Li3TlTe2Se [P4/mmm]
functional: PET-MAD-S 1.6 (machine-learned potential)
Debye temperature from elastic constants: 194.8 K

corundum-type Ti2O3 [R-3c]
functional: GGA-PBEsol
remark: doubtful
electronic density of states near the Fermi level (within about 0.2 eV): 0.409 states/eV per atom

InGaAl2N4 [P-42m], point defect Al_In^0, 32-atom cell, from the pure elements
functional: GGA-PBE
ΔE_f: -3.22 eV

beta-Si3N4 [P63/m], (0001) surface, 5.9 Å film
functional: GGA-PBEsol
remark: doubtful: it includes the strain energy of another functional's geometry
E_surf: 2.77 J m⁻²
measured: Si3N4 (phase not stated): mean surface energy = 1.8 J/m² (powder, clean, not oxidised)

In2Ga3AlAsP5 [P1]
functional: GGA-PBE
average distance from P to its 4 nearest neighbors: 2.457 Å

Zn4Hf3ZrO12 [R3]
functional: GGA-PBEsol
hole conductivity effective mass (directional harmonic mean): 2.734 mₑ
excess enthalpy over a mechanical mixture of R3c ZnZrO3 and R3c ZnHfO3: 0.356 meV atom⁻¹

Hf3VO8 [Cm]
functional: r²SCAN
net spin moment: 0.08 Bohr magnetons per atom

MoWSe4 [P-6m2], point defect Bi_Se (next to 3 Mo), 1 in 16
functional: r²SCAN+rVV10
remark: doubtful: it includes the strain energy of another functional's geometry
ΔE_sub: 2.32 eV

alpha-GeSe [Pnma], sheet, 1 layer
functional: HSE06@PBE
EA: 3.13 eV
measured: GeSe (Pnma): electron affinity = 4.27 eV (ionisation energy less the band gap)

SnSi2CGe2 [Imm2], (010) face, 5.8 Å film
functional: GGA-PBEsol
average nearest-neighbour interatomic distance: 2.234 Å
film thickness t from the outermost nuclear positions: 4.809 Å
minimum interatomic distance: 1.910 Å

NaFeAs [P4/nmm], (100) face, 5.8 Å film
functional: GGA-PBEsol
remark: doubtful
work function Φ: 3.21 eV
measured: NaFeAs (P4/nmm): work function = 2.45 eV (on the (001) face, by laser photoemission, on a cleaved crystal)

Si2GeN4 [Fd-3m]
functional: GGA-PBEsol
ρ_calc: 4.988 g/cm³
average nearest-neighbour interatomic distance: 1.872 Å
lattice parameter along the a axis: 7.896 Å
average distance from Si to its 4 nearest neighbors: 1.888 Å
average distance from Ge to its 4 nearest neighbors: 1.866 Å

S [P3_121], point defect Vac_S^0, 24-atom cell, from the pure elements
functional: GGA-PBE
remark: doubtful: it includes the strain energy of another functional's geometry
ΔE_f: 0.98 eV

SrLaGaO4 [I4mm], (100) surface, 5.8 Å film
functional: GGA-PBEsol
EA: 2.08 eV

In3GaSe3S [Pm]
functional: PET-OMat-S+D3(BJ) (machine-learned potential)
compression modulus: 27 GPa

ZrSi2N4 [P2_1/m]
functional: GGA-PBEsol
E_f: -1.23 eV per atom

Ge7Si3 [Cm], Sb substituting for Si (next to 3 Ge and 1 Si), 1 in 9
functional: LAK
remark: doubtful: it includes the strain energy of another functional's geometry
ΔE_sub: 1.22 eV

SnGeBr2I2 [P2/m], point defect Sb_Sn, 1 in 4
functional: PET-MAD-S 1.6 (machine-learned potential)
remark: doubtful: it includes the strain energy of another functional's geometry
ΔE_sub: 1.20 eV

LiIr3 [Imm2], (100) face, 6.7 Å film
functional: optB88-vdW
work function Φ: 4.20 eV

Sc2BC2 [I4/mmm], (110) face, 9.4 Å film
functional: DFT-LDA
calculated band gap: 0.00 eV

Bi2TeI [R-3m]
functional: PBE+D3
calculated HOMO-LUMO gap: 0.000 eV

MgHgI4 [P2_1/m], ultrathin sheet, 1 layer
functional: PBEsol+D3(BJ)
ionization potential (IP): 6.18 eV

HfSiC2 [P3m1]
functional: GGA-PBEsol
lowest optical phonon frequency at Γ (imaginary shown as negative): 160.9 1/cm
direction-averaged optical dielectric constant: 11.97
zero-frequency electronic refractive index (directional average): 3.460

D023 ZrAl3 [I4/mmm], (100) face, 6.0 Å film
functional: GGA-PBE
E_surf: 1.71 J m⁻²